Within PBEsol, tetragonal PbTiO3 (space group P4mm) (-1% biaxial strain in the (001) plane) is found to have an a of 3.830 angstrom, a lattice parameter c of 4.367 angstrom, a crystal density of 7.857 g/cc, a mean nearest-neighbor separation of 1.987 angstrom, a d<sub>min</sub>(O–first shell) of 1.762 angstrom and a maximum distance from O to its first-shell neighbors of 1.960 angstrom. In experiments on unstrained PbTiO3 (P4mm), the density is 7.78 g/cm³ (ceramic). In experiments on unstrained PbTiO3 (tetragonal, P4mm), a = 3.904, c = 4.151 Å.

Cd<sub>3</sub>O<sub>10</sub>Se<sub>3</sub> (space group P2<sub>1</sub>, monoclinic) (biaxially strained by -1.5% in the (010) plane) was studied in PBEsol, where its a equals 8.266 angstrom, its b-axis lattice constant equals 5.437 angstrom, its lattice parameter c equals 10.58 angstrom, its crystal density equals 5.413 g/cc, its mean nearest-neighbor separation equals 1.798 angstrom and its d<sub>min</sub>(O–first shell) equals 1.655 angstrom. As measured, Cd3O10Se3 (P21) has a = 8.303, b = 5.338, c = 10.848 Å (diffraction, on the paper's own axes).

Within PBEsol, Cl<sub>4</sub>InNa (space group R-3m, rhombohedral) (at 4.5 gigapascals) is found to have an a of 4.777 angstrom, a lattice parameter c of 19.36 angstrom, a crystal density of 3.640 g/cc, a mean nearest-neighbor separation of 2.563 angstrom, a d<sub>min</sub>(In–first shell) of 2.379 angstrom and a maximum distance from In to its first-shell neighbors of 2.379 angstrom.

Within r2SCAN+D3(BJ), Ga<sub>3</sub>InSSe<sub>3</sub> (space group P3m1, trigonal) (biaxially strained by +2% in the (0001) plane) is found to have an a of 3.845 angstrom, a lattice parameter c of 15.94 angstrom, a crystal density of 4.823 g/cc, a mean nearest-neighbor separation of 2.484 angstrom, a d<sub>min</sub>(Ga–first shell) of 2.416 angstrom and a maximum distance from Ga to its first-shell neighbors of 2.614 angstrom.

rock-salt GaN (space group Fm-3m, cubic) was studied in PBE, where its a equals 4.268 angstrom, its crystal density equals 7.152 g/cc, its mean nearest-neighbor separation equals 2.134 angstrom, its d<sub>min</sub>(N–first shell) equals 2.134 angstrom and its maximum distance from N to its first-shell neighbors equals 2.134 angstrom. As measured, GaN (zincblende, wurtzite) has a density of 6.1 g/cm³ (300 K).

Within rVV10, F<sub>6</sub>NbScZr<sub>2</sub> (space group Amm2, orthorhombic) (remark: doubtful: the cell's symmetry or starting geometry may have kept it from a lower structure) is found to have an a of 5.629 angstrom, a b-axis lattice constant of 3.150 angstrom, a lattice parameter c of 17.81 angstrom, a crystal density of 4.567 g/cc, a mean nearest-neighbor separation of 2.199 angstrom and a d<sub>min</sub>(Zr–first shell) of 2.122 angstrom.

Within PBEsol, CN<sub>4</sub>Nb<sub>3</sub>Ta<sub>2</sub> (space group Amm2, orthorhombic) is found to have an a of 2.857 angstrom, a b-axis lattice constant of 2.950 angstrom, a lattice parameter c of 25.52 angstrom, a crystal density of 10.94 g/cc and a mean nearest-neighbor separation of 2.212 angstrom.

ScInO3 (space group R3c) was studied in PBE, where its a equals 5.458 angstrom, its lattice parameter c equals 14.61 angstrom, its crystal density equals 5.490 g/cc and its mean nearest-neighbor separation equals 2.090 angstrom.